Ca6GeO8 (space group Fm-3m, cubic) was studied in r²SCAN, where its total magnetic moment per atom equals 0.00 μB/atom.

Within r²SCAN, calcium ferrite-type NaV2O4 (species: O2) is found to have an energy cost of O2 loss of 6.92 eV per molecule and a mass loss as O2 in the first decomposition step of 4.2 %.

Within r2SCAN+rVV10, a (100)-oriented surface of CaLaAlO4 (space group I4mm, tetragonal) (atoms: as cut) is found to have a semilocal ionization energy of 4.31 eV and a CBM depth below vacuum (semi-local functional) of 0.91 eV.

A (0001)-oriented surface of DySbTe3 (space group R3m, rhombohedral) was studied in r2SCAN+rVV10 (remark: may be polar), where its specific surface energy equals 0.24 J/m².

ZnRuO4 (space group I-4) was studied in r²SCAN, where its crystal density equals 3.33 g cm⁻³, its signed distance to the hull of all other phases (positive above) equals 204 meV/atom and its crystal binding energy relative to isolated atoms equals 4.15 eV atom⁻¹.

Within r2SCAN+rVV10, Li2CaSiO4 (space group I-42m, tetragonal) is found to have a mean atomic volume of 10.1 A^3/atom. Experimentally, it has a volume of 10.33 Å³/atom (diffraction).

A (331)-oriented surface of L21 Zr2TiAl was studied in r²SCAN, where its specific surface energy equals 1.90 J/m².

Within r²SCAN, Ba2ZnN2 (space group I4/mmm, tetragonal) is found to have a hydrogenic donor ionization energy E_D of 21.7 meV, a hydrogenic donor radius of 11.3 Å and a static dielectric constant for point-charge screening of 28.3.

Within r²SCAN, the (010) surface of Zr3GeO (space group Cmcm) is found to have a specific surface energy of 1.61 J/m².

Al on the Cd site in ordered Mg0.8Cd0.2Te (space group P3m1, trigonal) was studied in r2SCAN+rVV10, against HSE06's band edges, where its donor depth below E_c equals 0.26 eV and its deepest defect level measured from the nearest band edge equals 0.26 eV.

Within r2SCAN+U, Fe19Si12O48 (space group P-1) is found to have a largest local moment of 4.00 μB, a magnetic polarization J of 0.03 T and an energetic preference for ferromagnetism over the lowest-lying alternative ordering of -58 meV per magnetic atom.

Within r²SCAN, a (010)-oriented surface of β-Tl3VO4 (remark: on (010), nearest to O and Tl) is found to have an activation barrier E_a for dissociative adsorption of H2(g) calculated with the r2SCAN functional of 0.77 eV, a r2SCAN transition-state energy for H2 dissociation of 0.77 eV and a r2SCAN energy of H2 fragments coadsorbed on neighboring sites of 0.74 eV.

BiAuO2 (space group P6_3/mmc, hexagonal) was studied in r²SCAN, where its total magnetic moment per atom equals 0.00 μB/atom.

Within HSE06, BiIn3Te4 (space group I4/mmm, tetragonal) is found to have a computed energy gap of 0.00 eV.

Within r²SCAN, a (102)-oriented surface of BaZnAsF (space group P4/nmm, tetragonal) is found to have a valence band maximum below the vacuum level of 3.39 eV.

Within r2SCAN+rVV10, cubic Mg3P2 is found to have a (001) surface energy (lowest-energy termination) of 1.191 J/m².